formula	symmetry	system	experiment	theory	remark	cell volume per atom [Å3/atom]
trigonal ordered CdBe₂Se₁.₅Te₁.₅	P3m1, No. 156	-	-	PET-OMat-S (machine-learned potential)	-	24
orthorhombic Ni₄AuFe₂	Imm2, No. 44	-	-	DFT-r2SCAN	-	12
tetragonal Mo₂Mn₅	I4/mmm, No. 139	-	-	DFT-HSE06	doubtful	17
cubic SrVO3	Pm-3m	-	volume 11.33 Å³/atom (diffraction)	DFT-r2SCAN	-	11
orthorhombic RuCo₃Eu₂Si₄	C222, No. 21	-	-	DFT-PBEsol	-	15
monoclinic ordered Hf₂NiAs₀.₇₅P₀.₂₅	Cm, No. 8	(001) in-plane biaxial strain of -0.75%	-	DFT-PBEsol	-	16
orthorhombic ordered TiCoSi₀.₅Ge₀.₅	Pmc2₁, No. 26	Pmc21 chemical order, 25% hetero-pairs	-	DFT-r2SCAN	-	13
tetragonal Ag₂Mg₃P₂S	P4/mmm, No. 123	at 16 GPa	-	PET-OMAD-S (machine-learned potential)	-	15